Q: What does N12 give for SrTeO4 (space group C2/c)?
A: The mean atomic volume is 14.2 Å³/atom.
Experimentally, SrTeO4 (Pbcn) has a volume of 15.40 Å³/atom (295 K, diffraction).

Task: estimate the HSE06 hybrid DFT result for ordered Ba0.5Sr0.5PtTe (space group #44).
Answer: mean atomic volume 27.7 Å³/atom